Calculated properties

Calculations on NiPdCoFe (Pmmm, No. 47) with PBE yield a magnetic moment of 1.4 μB/atom. In the lab, Fe0.25Co0.25Ni0.25Pd0.25 (alloy, Fm-3m) shows a saturation moment per atom of 1.478 μB (magnetization isotherm at 50 K). Calculations on YSc2GaN4 (I4/mmm) with PBEsol (remark: without LO-TO splitting) yield a highest phonon wavenumber at q = 0 (without LO–TO splitting) of 520 1/cm.